Calculated properties

Calculations on trigonal ordered Cs₀.₅Na₀.₅CdSb (P3̄m1, No. 164) with PET-MAD-S 1.6 (machine-learned potential) yield a C44 of 13.95 GPa, a Poisson's ratio (Voigt–Reuss–Hill average) of 0.241, a longitudinal wave velocity of the polycrystalline aggregate of 2.869 km s⁻¹, an aggregate shear-wave velocity VS of 1.676 km s⁻¹ and a Debye temperature ΘD from the average sound velocity of 173.2 K.

Calculations on trigonal F₆MnPbZn (P312, No. 149) with DFT (PBEsol) yield a maximum local spin moment of 4.536 μB, a spin-orbit-induced magnetic anisotropy energy (positive for an easy axis) of -0.009 meV atom⁻¹, a magneto-crystalline anisotropy energy (MAE) per volume (positive values favour an easy axis) of -0.099 MJ/m³ and a μ_orb of the most magnetic element of 0.001 μB.

Calculations on Fe3Ir3Co8 (Cmmm) with DFT (PBEsol) yield an a-axis lattice constant of 3.602 Å, a unit-cell edge length b of 24.82 Å, a lattice parameter c of 3.570 Å, a ρ of 12.65 g cm⁻³, a mean nearest-neighbor separation of 2.466 Å and a d_min(Ir–first shell) of 2.529 Å.

With DD-RSH-CAM, we obtain for orthorhombic C₆H₁₁AuCl₂S₃ (P2₁2₁2₁, No. 19) (-1% uniaxial strain along [001]) a computed band-gap energy of 6.27 eV.

With hybrid DFT (HSE06), we obtain for monoclinic AlLu₄NO₈Si (P2₁/c, No. 14) an electron effective mass m* of 0.41 m_0.

Calculations on orthorhombic Mo₃Ta₃W₂ (Imm2, No. 44) with DFT (r2SCAN) yield a computed band-gap energy of 0.00 eV.

With rSCAN, we obtain for hexagonal CrSi₂ (-0.5% uniaxial strain along [0001]) a computed band-gap energy of 0.51 eV. As measured, unstrained CrSi2 (P6222) has a band gap of 0.35 eV.

Calculations on Ruddlesden-Popper Ba₂O₄Sn (I4/mmm, No. 139) (-1% uniaxial strain along [110]) with DFT (r2SCAN) yield a median photon energy of the optical transitions of 9.058 eV, an E(ε) − E(0) of 0.990 meV atom⁻¹ and a uniaxial stress (tension positive) of -1.665 GPa.

With DFT (r2SCAN), we obtain for rhombohedral Ca₆N₆OW₂ (R3̄, No. 148) a V/N of 16.4 Å^3/atom.

Calculations on orthorhombic Fe₂MnPb₃ (Cmmm, No. 65) with BEEF-vdW yield a V/N of 21.5 Å^3/atom.

Calculations on tetragonal Hf₃Te₂ (I4/mmm, No. 139) (+0.75% uniaxial strain along [100]) with r2SCAN+D3(BJ) yield a V/N of 24.7 Å^3/atom.

With PET-MAD-S 1.6 (machine-learned potential), we obtain for In2CoNiSn2 (R3m) (+1.6% biaxial strain in the (11-20) plane, other dimensions held) an E(ε) − E(0) of 6.336 meV atom⁻¹ and a mean biaxial stress (tension positive) of 3.173 GPa.